{"compound": "CsIrTe2", "space_group": "P63/mmc", "method": "HSE", "calculated smallest direct gap [eV]": 1.626}
{"compound": "HfYB4", "space_group": "No. 47", "method": "mBEEF", "density of states within about 0.2 eV of the Fermi level [states/eV per atom]": 0.183}
{"compound": "TiRhGe", "space_group": "P-62m", "method": "r²SCAN-L", "density of states within about 0.2 eV of the Fermi level [states/eV per atom]": 0.948}
{"compound": "KTl2InF4", "space_group": "No. 6", "method": "HSE", "calculated band gap [eV]": 2.87}
{"compound": "Ba2LaSbO6", "space_group": "No. 225", "method": "SevenNet-l3i5+D3(BJ) (machine-learned potential)", "formation energy [eV per atom]": -2.72}
{"compound": "AlGa3P4", "space_group": "No. 156", "method": "HSE", "formation energy [eV per atom]": -0.56}
{"compound": "Cu5ZnAl2", "space_group": "Cmmm", "system": "on the lattice of Ni5ZnAl2", "method": "HSE", "calculated band gap [eV]": 0.00}
{"compound": "LiZn2ScSe4", "space_group": "No. 121", "system": "at 1.5 GPa", "method": "PBEsol0", "lowest optical phonon at the zone centre (negative if imaginary) [cm⁻¹]": 64.73}
{"compound": "Sr2CaO3", "space_group": "No. 164", "method": "WC", "electron effective mass [electron masses]": 0.53}
{"compound": "LaGa6Zn", "space_group": "P4/mmm", "method": "r²SCAN", "phonon-limited resistivity at 300 K [μΩ cm]": 16.7}
{"compound": "Sr2Ru4Si2AsP", "space_group": "No. 38", "method": "HISS", "density of states within about 0.4 eV of the Fermi level [states/eV per atom]": 0.310, "energy of mixing from SrRu2SiP and SrRu2SiAs in the I4mm structure [meV/atom]": -2.185}
{"compound": "CsLiSe", "space_group": "No. 129", "method": "DFT-LDA", "formation energy [eV per atom]": -1.27}
{"compound": "MgY2Al7", "space_group": "P-4m2", "method": "WC", "remark": "doubtful: it includes the strain energy of another functional's geometry", "formation energy [eV per atom]": -0.24}
{"compound": "HfMnCoRh", "space_group": "No. 216", "method": "r²SCAN", "volume [Å³ per atom]": 14.9}
{"compound": "SrMgS2O8", "space_group": "No. 164", "method": "MACE-MPA-0 (machine-learned potential)", "formation energy [eV per atom]": -2.24}
{"compound": "moganite (SiO2)", "space_group": "No. 15", "system": "(010)-plane biaxial strain: +1%", "method": "BKS (force field)", "remark": "doubtful", "volume [Å³ per atom]": 12.3, "experiment": "unstrained SiO2 (C2/c): volume = 12.67 Å³/atom (298 K, diffraction)"}